Calculated properties

- CdCl2, sheet, two layers, turned 180°, Cl over Cl: r2SCAN+D3(BJ) valence band maximum below the vacuum level 8.3 eV
- Sn2Ge2SSe3 (Pm), 4 + 4 superlattice: LDA directional harmonic mean hole mass ⟨1/mh*⟩⁻¹ 0.240 m0
- cubic CsPbCl3: r2SCAN average volume per atom 36 Å3/atom; vs experiment: volume 35.22 Å³/atom (diffraction)
- InTe, nanosheet: PBEsol+D3 EA 4.0 eV
- Sn4TeSeS6 (C2), 1 + 1 superlattice: GLLB-SC electron effective mass m* 0.39 m0
- Ga3As2Sb (I-4m2): MACE-MPA-0 (machine-learned potential) average volume per atom 26 Å3/atom
- NbWS3Te (P3m1), 2 + 2 superlattice: rev-vdW-DF2 (remark: doubtful) electronic density of states near the Fermi level (within about 0.4 eV) 0.454 states/eV per atom
- AgAu (P3m1), 4 + 4 superlattice: PBE average volume per atom 18 Å3/atom
- Mg2TeSe (P4/mmm), 1 + 1 superlattice: GLLB-SC computed energy band gap 2.3 eV
- PtSSe, sheet, two layers, parallel, S over Se: HSE06 (remark: doubtful) EA 4.0 eV
- Ru2ZnSn (P4/mmm): PET-OMat-S (machine-learned potential) G_Hill 74.02 GPa, Young's modulus E in the Hill approximation 194.4 GPa, elastic stiffness constant C11 250.4 GPa, elastic stiffness constant C12 135.7 GPa, elastic stiffness constant C13 129.8 GPa, elastic stiffness constant C33 267.2 GPa
- FeCo2 (P-6m2): LDA total magnetic moment per atom 1.7 μB/atom
- Na2O (Pn-3m): PBEsol+D3(BJ) computed energy band gap 0.7 eV
- Ca2AsH (P4/mmm): PBE computed energy band gap 0.0 eV
- ZrSnSe2S2 (Cmmm), 1 + 1 superlattice: PBEsol electronic density of states near the Fermi level (within about 0.4 eV) 0.179 states/eV per atom
- FeCoB2 (Amm2): PET-OMat-S (machine-learned potential) G_Hill 144.6 GPa, Young's modulus E in the Hill approximation 370.3 GPa
- ScAlN2 (C2/m): PBE (remark: doubtful: it includes the strain energy of another functional's geometry) enthalpy of formation -1.4 eV per atom
- TlGaSeTe, sheet: PBE+D3 computed energy band gap 0.0 eV
- SnSe2, nanosheet: HSE06@PBE EA 5.0 eV
- Mo6AlIr (Pm-3), 1 + 1 superlattice: r2SCAN average volume per atom 15 Å3/atom
- HfZrN (Cmmm), 1 + 1 superlattice: r2SCAN+rVV10 electronic density of states near the Fermi level (within about 0.4 eV) 0.407 states/eV per atom
- CdAlGaS4 (P2), 2 + 2 superlattice: PBE computed energy band gap 2.4 eV
- Bi2SeTe2, nanosheet, two layers, parallel, Te over Se: r2SCAN+D3(BJ) cell length a 4.290 angstrom, mean distance to the closest neighbouring atom 3.016 angstrom, z_max − z_min of the atomic positions 18.64 angstrom, center-to-center interlayer distance 11.22 angstrom
- PtAu (P4/mmm), 3 + 3 superlattice: PBE (remark: doubtful) electronic density of states near the Fermi level (within about 0.4 eV) 0.866 states/eV per atom